Calculated properties

Q: What does r2SCAN meta-GGA give for In2Ga3As3P2 (R3m)?
A: The calculated smallest direct gap is 0.464 eV.

Task: estimate the MACE-MPA-0 (machine-learned potential) result for MgZn5S2Se4 (Cm, No. 8) (uniaxially strained by -0.5% along [001]).
Answer: volume 23 Å³/atom

Q: What does v2-sregTM give for TiCrSi3C5 (P3m1, No. 156)?
A: The largest spin moment on one atom is 2.023 μB.

Task: estimate the PET-OMAD-S (machine-learned potential) result for RbCdP (P-6m2, No. 187).
Answer: lowest optical phonon at the zone centre (negative if imaginary) 68.89 cm⁻¹

Task: estimate the vdW-DF-cx result for PdGeS4 (P2/m, No. 10) (using the PdGeSe4 cell parameters) (remark: doubtful: the gap is so narrow that the bands may be crossed or inverted).
Answer: calculated smallest direct gap 0.576 eV

Q: What does PET-MAD-S 1.6 (machine-learned potential) give for ordered In0.5Al0.5As0.25P0.75 (R3m, No. 160)?
A: The formation energy is -0.5 eV/atom.

Q: What does AM05 give for wurtzite ZnTe (P63mc)?
A: The volume is 29 Å³/atom.
In the lab, it shows a volume of 27.59 Å³/atom (diffraction).

Task: estimate the HSE06 hybrid DFT result for Be3CdSe2Te2 (Fmm2, No. 42).
Answer: mean electron effective mass 0.33 m_e

Task: estimate the vdW-DF2 result for ZrPtS3Te (P3m1, No. 156) (using the ZrHfS3Te cell parameters).
Answer: density of states within about 0.2 eV of the Fermi level 0.344 states/eV per atom

Task: estimate the r2SCAN meta-GGA result for Ti3TaNb2W3Al3 (Imm2, No. 44) (-1% isotropic strain within the (001) plane).
Answer: calculated band gap 0.0 eV

Q: What does DFT (PBEsol) give for Sr2MnO2Cl2 (I4/mmm, No. 139) (+1.6% [001] uniaxial strain, lateral dimensions fixed) (remark: without LO-TO splitting)?
A: The highest zone-center phonon frequency is 509 cm-1.

Task: estimate the PBEsol on HSE06 bands + spin-orbit coupling result for ordered In0.25Ga0.25Al0.5P (Amm2, No. 38) (+1% isotropic strain within the (001) plane).
Answer: electron mobility at 300 K (mean over directions) 388.0 cm²/(V s), electron mobility at 300 K (in the strained plane, on average) 515.8 cm²/(V s), electron mobility at 300 K (normal to the strained plane) 132.4 cm²/(V s), hole mobility at 300 K (mean over directions) 165.4 cm²/(V s), hole mobility at 300 K (in the strained plane, on average) 181.6 cm²/(V s) and hole mobility at 300 K (normal to the strained plane) 133.1 cm²/(V s)

Task: estimate the PET-OMat-S (machine-learned potential) result for RuTiAl (I4mm).
Answer: highest zone-centre vibration of the computed cell 366.9 cm⁻¹ and energy of mixing from RuAl2 and RuTi2 in the I4/mmm structure -12.75 meV/atom

Q: What does PET-OMAD-S (machine-learned potential) give for Ag2CuVTe4 (P-42m)?
A: The lowest optical phonon at the zone centre (negative if imaginary) is 36.86 cm⁻¹, the mean lattice thermal conductivity at 300 K is 0.983 W/(m K), the lattice thermal conductivity across the c axis at 300 K is 0.868 W/(m K), the lattice thermal conductivity along the c axis at 300 K is 1.213 W/(m K) and the mean lattice thermal conductivity at 300 K with a single isotope of each element is 0.986 W/(m K).

Task: estimate the r2SCAN meta-GGA result for PdTe3Se2 (P2/m, No. 10).
Answer: formation energy -0.2 eV/atom

Q: What does DFT (PBEsol) give for Na2HgSiS4 (I-42m, No. 121)?
A: The mean electron effective mass is 0.24 m_e.

Q: What does mTASK give for K2NaAs (F-43m, No. 216)?
A: The hole mass (harmonic mean over directions) is 1.137 m_e.

Task: estimate the DFT (PBEsol) result for GaAl3InBAs6 (Cm, No. 8).
Answer: bulk modulus 72 GPa

Task: estimate the r2SCAN50 result for ordered In0.75Al0.25P0.75Sb0.25 (Pmm2, No. 25) (+3% equibiaxial strain in (100), other strain components zero).
Answer: calculated band gap 3.0 eV

Task: estimate the SevenNet-0 (machine-learned potential) result for GaBNP (P3m1, No. 156) (at a pressure of 2 GPa).
Answer: volume 12 Å³/atom

Q: What does r2SCAN+D3(BJ) give for WTiS2Se2 (P-6m2)?
A: The formation energy is -1.0 eV/atom.

Task: estimate the SOGGA11 result for Cs2HgPbSe4 (I-4).
Answer: hole mass (harmonic mean over directions) 1.298 m_e, shear modulus (Hill average) 5.50 GPa, Young's modulus (Hill average) 14.53 GPa, elastic constant C11 21.73 GPa and elastic constant C12 11.99 GPa

Q: What does DFT (PBEsol) give for RbHgInBr6 (P312, No. 149)?
A: The static dielectric constant is 9.

Q: What does rVV10 give for CaCrBr5Cl (P1, No. 1) (remark: without LO-TO splitting)?
A: The highest zone-center phonon frequency is 287 cm-1.

Q: What does rev-vdW-DF2 give for V3S2 (I4/mmm) (remark: without LO-TO splitting)?
A: The highest zone-center phonon frequency is 401 cm-1.

Task: estimate the WC result for NbAu2 (P6/mmm, No. 191) (at a pressure of 8 GPa).
Answer: calculated band gap 0.0 eV

Task: estimate the DFT (PBEsol) result for TlInCl3 (R3) (-0.75% biaxial strain in the (0001) plane).
Answer: lattice constant a 7.495 Å, lattice constant c 19.19 Å, density 4.543 g/cm³, mean distance to the nearest neighbour 2.706 Å, shortest distance from Cl to its first shell of neighbours 2.517 Å and longest distance from Cl to its first shell of neighbours 2.556 Å

Task: estimate the PBEsol+SOC result for Sn3MnO (Pm-3m).
Answer: net magnetic moment 0.8 μB/atom

Q: What does MS2 give for RhPt2Zn (I-4m2)?
A: The density of states within about 0.2 eV of the Fermi level is 1.214 states/eV per atom and the mean Fermi velocity is 2.187 10⁵ m/s.

Q: What does HSE06 hybrid DFT give for Sr2CdSn3 (Cm, No. 8)?
A: The volume is 30 Å³/atom.

Task: estimate the DFT (PBEsol) result for CsLaTe2 (P63/mmc).
Answer: formation energy -1.5 eV/atom

Q: What does DFT (PBEsol) give for BaZnGa2Al (I-4m2) (+2% uniaxial strain along [001])?
A: The volume is 22 Å³/atom.